First-principles data

compound, space group, system, experiment, functional, remark, result
Rb4NaAgLi2Te4, "I-42m, #121", -, -, PET-MAD-S 1.6 (machine-learned potential), -, bulk elastic modulus 21 GPa
Cd4Zn4S7Te, "Pm, #6", "neutral Cd vacancy defect (site 4 of 4), cell size N_atoms = 32", -, r2SCAN, -, mean radial shift ⟨Δr⟩ of the defect's first neighbours (negative if inward) -0.105 angstrom; displacement d_max of the most displaced host atom 0.214 angstrom
Ti2VC2, C2/m, "neutral C vacancy (next to 5 Ti and 1 V), 30-atom cell", -, r2SCAN, -, mean radial shift ⟨Δr⟩ of the defect's first neighbours (negative if inward) 0.066 angstrom; displacement d_max of the most displaced host atom 0.178 angstrom
Ca3SbBr3, "Pm-3m, #221", "neutral interstitial Sb, cell size N_atoms = 28", -, PBEsol, "doubtful: the moment doesn't fit the electron count, so bands are partly filled on this k-mesh", calculated maximum bandgap in the neighbourhood of the Fermi energy 1.232 eV; calculated energy separation between the highest filled and lowest empty states 0.000 eV
TiSn4S7Se3, P3m1, "P substituting for Se (site 1 of 3), 11.1% P", -, HSE06+D3(BJ), -, calculated maximum bandgap in the neighbourhood of the Fermi energy 0.777 eV; calculated energy separation between the highest filled and lowest empty states 0.000 eV
YTlSeTe, P-6m2, "(11-20) surface, 4.2 Å film", -, PBEsol, -, conduction band minimum below the vacuum level 3.3 eV
In2Ga2Al3N7, "R3m, #160", "neutral N vacancy defect (site 4 of 7), cell size N_atoms = 42", -, PBEsol, -, calculated maximum bandgap in the neighbourhood of the Fermi energy 1.090 eV; calculated energy separation between the highest filled and lowest empty states 0.000 eV
InGa3AlP5, "Imm2, #44", -, -, HSE06, -, calculated bandgap 2.1 eV
RuCo2Ni2, "C2/m, #12", "(100)-oriented surface, 10.8-Å-thick slab", -, r2SCAN, -, surface energy 2.5 J/m2
In2AlP3, "Cmc21, #36", "(110)-oriented surface, 8.0-Å-thick slab", -, r2SCAN, -, ionization energy 5.8 eV
HfNb2C3, "P-3m1, #164", "(10-10)-oriented surface, 5.5-Å-thick slab", -, r2SCAN+SOC, -, mean density of states in a window of roughly ±0.2 eV centred on E_F 0.585 states/eV per atom
Sc3CoAl5, "Amm2, #38", -, -, r2SCAN+rVV10, -, mean density of states in a window of roughly ±0.4 eV centred on E_F 0.489 states/eV per atom
Li5NBr2, Immm, "neutral Br-on-N antisite, 40-atom cell, from the pure elements", -, r2SCAN+D3(BJ)-ATM, -, defect formation energy 2.4 eV
ordered MoSe1.5Te0.5, "P3m1, #156", -, "MoSe1.5Te0.5 (alloy, P63/mmc): optical gap 1.42 eV (1 layer, photoluminescence peak)", HSEsol, -, calculated maximum bandgap in the neighbourhood of the Fermi energy 1.063 eV; calculated energy separation between the highest filled and lowest empty states 1.063 eV
MnB, "Cmcm, #63", "(100)-oriented surface, 7.3-Å-thick slab", "bulk MnB (Pnma): band gap 0 eV (a metal, no gap)", HSE06, -, calculated bandgap 0.0 eV
Y5Sn3, P63/mcm, "Sr substituting for Y (15-fold site), 1 in 20", -, r2SCAN, -, substitution energy E_sub 0.6 eV
MnWIr6, P-6m2, -, -, HSEsol, not the ground state, magnetic moment per atom 0.4 μB/atom
LuBiO4, C2/c, "neutral He interstitial, 24-atom cell, from the pure elements", -, SCAN+rVV10, doubtful: it includes the strain energy of another functional's geometry, defect formation energy 0.8 eV
LiLuTe2, "P-3m1, #164", "(11-20)-oriented surface, 8.4-Å-thick slab", -, r2SCAN+D3(BJ)-ATM, -, ionization energy 5.6 eV
Nb3S4, "P-3m1, #164", "isolated sheet, layer count 2", -, r2SCAN+D3(BJ), -, mean density of states in a window of roughly ±0.2 eV centred on E_F 0.275 states/eV per atom
La2Ce4CoSn2, "Amm2, #38", -, -, PET-OMat-S (machine-learned potential), doubtful: it relaxed to a cell whose proportions differ from the given one's by over 8%, maximum phonon frequency at Γ (simulation cell) 143.2 cm⁻¹; enthalpy of mixing ΔH_mix from the P-62m end members La6CoSn2 and Ce6CoSn2 31.95 meV atom⁻¹
Sc4AgZn2Al, R-3m, "neutral Zn vacancy, 32-atom cell, from the pure elements", -, optB88-vdW, doubtful: it includes the strain energy of another functional's geometry, defect formation energy 1.6 eV
Pt15SbS16, "C2, #5", -, -, r2SCAN+rVV10, -, calculated energy separation between the highest filled and lowest empty states 0.000 eV
TaNbPd, "P4/nmm, #129", "(100)-oriented surface, 4.9-Å-thick slab", -, r2SCAN, -, calculated bandgap 0.0 eV